First-principles data

Formula & Symmetry & Case & Theory & Calculated bandgap [eV] & measured \\
\hline
Bi₆Cu₃S₁₀I & #62 & - & rVV10 & 0.50 & - \\
FeGe(OH)₆ & #1 & - & MS2 & 2.04 & - \\
rock-salt lead selenide & - & - & HSE06+D3 & 0.57 & band gap = 0.27 eV (halite) \\
Cs₂Hg₆S₇ & #102 & on the r2SCAN+rVV10 structure & an optimally tuned hybrid with spin-orbit coupling & 1.92 & band gap = 1.61 eV \\
Cs2AgBiBr6 & Fm-3m & on the r2SCAN+rVV10 structure & HSE06 with spin-orbit coupling & 1.75 & band gap = 2.12 eV (cubic double perovskite, single crystal, 300 K, UV-visible absorption) \\
hexagonal yttrium orthoaluminate & - & - & revPBE & 3.57 & - \\
YAG garnet & - & on the r2SCAN structure & DFT-HSE06 & 6.26 & optical gap = 6.9 eV (295 K, host exciton peak) \\
thallium bismuth sulfide & #166 & on the r2SCAN+rVV10 structure & QSGW & 1.07 & band gap = 0.4 eV \\